First-principles data

Ti₃MoCu₃ (R3m), at 3 GPa | r2SCAN meta-GGA | volume 14.4 Å³ per atom
Ti₂Sn (P6₃/mmc), biaxial ε∥ = +2.4%, (10-10) plane | DFT (PBEsol) | volume 18.3 Å³ per atom [expt.: unstrained Ti2Sn (P63/mmc): volume 17.81 Å³/atom (diffraction)]